| crystal | symmetry | case | method | result | experiment |
|---|---|---|---|---|---|
| Hf<sub>2</sub>CN | #194 | - | r²SCAN | shear modulus 148 GPa; elastic modulus 372 GPa | - |
| In<sub>3</sub>AsSe<sub>3</sub> | #31 | - | r²SCAN+rVV10 | shear modulus 15 GPa; elastic modulus 40 GPa | - |
| Hf<sub>2</sub>O<sub>3</sub>S | #54 | - | r²SCAN | formation enthalpy -3.2 eV atom⁻¹ | - |
| x-Ca<sub>2</sub>SiO<sub>4</sub> | - | - | an estimate of Ce³⁺'s light (PBEsol ΔSCF and a learned potential's force constants, scaled to measurement) | estimated Ce³⁺ 5d→4f emission energy 3.39 eV | - |
| chrysoberyl (BeAl<sub>2</sub>O<sub>4</sub>) | - | start: r²SCAN | G0W0@r²SCAN | lowest direct r2SCAN+G0W0 bandgap 10.03 eV; ΔE<sub>g</sub> (direct minus fundamental, G0W0 from r²SCAN) 0.00 eV | band gap 9.0 eV (chrysoberyl, single crystal) |
| ordered W<sub>0.5</sub>Mo<sub>0.5</sub>S<sub>2</sub> | #187 | - | r²SCAN | mean atomic volume 19 Å³ per atom | - |
| MnGa3Nb11MoO36 | P1 | - | r²SCAN | theoretical density 5.29 g/cm³; formation energy with respect to competing phases 82 meV atom⁻¹; E<sub>coh</sub> 6.28 eV atom⁻¹ | - |
| CuInZrSe<sub>2</sub>S | #63 | - | r²SCAN+rVV10 | shear modulus 32 GPa; elastic modulus 77 GPa | - |
| Cs<sub>2</sub>Ba | #194 | - | r²SCAN+rVV10 | magnetization M 0.1 μB/atom | - |
| FeAl<sub>2</sub>O<sub>4</sub> | #6 | V<sub>Fe</sub><sup>0</sup> defect | r²SCAN+U | change in net magnetic moment per vacancy 2 μ_B | - |
| SrY<sub>2</sub>Zr<sub>6</sub>N<sub>9</sub> | #12 | - | r²SCAN | theoretical density 6.64 g/cm³; formation energy with respect to competing phases 24 meV atom⁻¹; E<sub>coh</sub> 6.70 eV atom⁻¹; DOS(E<sub>F</sub>) 0.26 per eV per atom | - |
| Ni11Ir24In | Pmmm | - | r²SCAN | formation enthalpy 0.0 eV atom⁻¹ | - |